Simulation summary

compound; space group; system; lab value; functional; remark; result
Bi-V; -; -; -; rSCAN; -; "density of states N(E) averaged over approximately E_F ± 0.2 eV 0.635 states/eV per atom; avg. Fermi velocity v_F 13.92 10⁵ m/s"
tetragonal ordered Sn1.5Ge0.5C; #119; under uniaxial strain of +0.75% in the [110] direction; -; RPBE; doubtful; density of states N(E) averaged over approximately E_F ± 0.2 eV 0.120 states/eV per atom
tetragonal Nd2ZnVO6; #123; -; -; GGA-PBEsol; doubtful; density of states N(E) averaged over approximately E_F ± 0.2 eV 0.921 states/eV per atom
AlB2-type TaB2; P6/mmm; -; -; r²SCAN; -; "density of states N(E) averaged over approximately E_F ± 0.2 eV 0.317 states/eV per atom; avg. Fermi velocity v_F 9.101 10⁵ m/s"
hexagonal MnB2; #191; -; ordered moment = 2.6 μB (powder, for Mn, neutron diffraction); SCAN; not the ground state; "density of states N(E) averaged over approximately E_F ± 0.2 eV 0.377 states/eV per atom; avg. Fermi velocity v_F 4.255 10⁵ m/s; spin polarization around the Fermi energy 5.73 %; largest on-site spin moment 2.172 μ_B"
rhombohedral Ge2Si3C3Sn2; #160; -; -; r²SCAN; -; density of states N(E) averaged over approximately E_F ± 0.2 eV 0.075 states/eV per atom
cubic Sb; #221; under 1 GPa pressure; -; PBE+D3(BJ); doubtful; density of states N(E) averaged over approximately E_F ± 0.2 eV 0.464 states/eV per atom
WAg; Cmmm; -; -; PBEsol+SOC; -; "density of states N(E) averaged over approximately E_F ± 0.2 eV 0.652 states/eV per atom; avg. Fermi velocity v_F 5.314 10⁵ m/s"